First-principles data

Crystal, Symmetry, Method, Remark, Result, lab value
Sn4C3Ge, "P-4m2, tetragonal", PET-OMAD-S (machine-learned potential), -, shear modulus (Hill average) 48.45 GPa; Young's modulus (Hill average) 125.0 GPa; elastic constant C11 161.5 GPa; elastic constant C12 57.49 GPa; elastic constant C13 77.80 GPa; elastic constant C33 145.3 GPa, -
Si5Ge7, "Cm, monoclinic", MACE-MPA-0 (machine-learned potential), -, shear modulus (Hill average) 48.97 GPa; Young's modulus (Hill average) 122.3 GPa, -
MoCoCdAl9, "P-6m2, hexagonal", PET-OMat-S (machine-learned potential), -, shear modulus (Hill average) 18.33 GPa; Young's modulus (Hill average) 50.22 GPa; elastic constant C11 131.5 GPa; elastic constant C12 75.10 GPa; elastic constant C13 60.63 GPa; elastic constant C33 51.94 GPa, -
MgSiNSb, P3m1, RPBE, -, shear modulus (Hill average) 29.88 GPa; Young's modulus (Hill average) 75.52 GPa; elastic constant C11 127.3 GPa; elastic constant C12 31.81 GPa; elastic constant C13 18.44 GPa, -
WZ GaAs, -, GFN1-xTB (tight binding), -, shear modulus (Hill average) 30.10 GPa; Young's modulus (Hill average) 76.54 GPa; energy relative to the zinc blende structure 4.44 meV/atom, "GaAs (F-43m): shear modulus = 46.6 GPa, Young's modulus = 119 GPa (single crystal)"
CoAu2Cu, "C2/m, monoclinic", PET-OMat-S (machine-learned potential), -, shear modulus (Hill average) 32.69 GPa; Young's modulus (Hill average) 90.89 GPa; Poisson's ratio (Hill average) 0.390; longitudinal speed of sound in a polycrystal 3.570 km/s; transverse speed of sound in a polycrystal 1.514 km/s; elastic Debye temperature 206.5 K, -
RbScHf2O6, "Amm2, orthorhombic", MACE-MPA-0+D3(BJ) (machine-learned potential), -, shear modulus (Hill average) 70.53 GPa; Young's modulus (Hill average) 180.8 GPa; Poisson's ratio (Hill average) 0.282; longitudinal speed of sound in a polycrystal 5.790 km/s; transverse speed of sound in a polycrystal 3.191 km/s; elastic Debye temperature 439.4 K, -
Ga3NP2, "P3m1, trigonal", r²SCAN+rVV10, -, shear modulus (Hill average) 59.30 GPa; Young's modulus (Hill average) 149.8 GPa; elastic constant C11 184.3 GPa; elastic constant C12 66.13 GPa; elastic constant C13 53.51 GPa; elastic constant C33 237.7 GPa, -
IrCo2NiSi4, "Pm, monoclinic", MACE-MPA-0 (machine-learned potential), doubtful: it relaxed to a cell whose proportions differ from the given one's by over 8%, shear modulus (Hill average) 77.61 GPa; Young's modulus (Hill average) 203.6 GPa, -
wurtzite BeTe, P63mc, PBE+D3, doubtful, shear modulus (Hill average) 39.35 GPa; Young's modulus (Hill average) 105.2 GPa; elastic constant C11 160.7 GPa; elastic constant C12 84.01 GPa; elastic constant C13 69.54 GPa; elastic constant C33 199.8 GPa, -
ordered Cd0.5Hg0.5Se, "P-4m2, tetragonal", PET-OMAD-S (machine-learned potential), -, shear modulus (Hill average) 14.59 GPa; Young's modulus (Hill average) 39.93 GPa; elastic constant C11 75.65 GPa; elastic constant C12 31.53 GPa; elastic constant C13 45.33 GPa; elastic constant C33 60.68 GPa, -
HfZrCN, P21/m, MACE-MPA-0 (machine-learned potential), -, shear modulus (Hill average) 175.6 GPa; Young's modulus (Hill average) 431.0 GPa, -
Mn2PtNi9, P4/mmm, MACE-MPA-0 (machine-learned potential), -, shear modulus (Hill average) 95.30 GPa; Young's modulus (Hill average) 245.7 GPa; elastic constant C11 281.2 GPa; elastic constant C12 154.4 GPa; elastic constant C13 150.4 GPa; elastic constant C33 272.8 GPa, -
RuNb2WC4, "Pmm2, orthorhombic", MACE-MPA-0 (machine-learned potential), -, shear modulus (Hill average) 115.2 GPa; Young's modulus (Hill average) 308.1 GPa, -
Pb3Hf3N8, "Imm2, orthorhombic", DFT (PBE), -, shear modulus (Hill average) 66.22 GPa; Young's modulus (Hill average) 173.2 GPa; Poisson's ratio (Hill average) 0.307; longitudinal speed of sound in a polycrystal 4.831 km/s; transverse speed of sound in a polycrystal 2.547 km/s; elastic Debye temperature 345.7 K, -
Mn3S4, Fd-3m, PET-OMat-S (machine-learned potential), not the ground state, shear modulus (Hill average) 22.41 GPa; Young's modulus (Hill average) 50.16 GPa; elastic constant C11 33.16 GPa; elastic constant C12 16.34 GPa; elastic constant C44 42.14 GPa; Poisson's ratio (Hill average) 0.119, -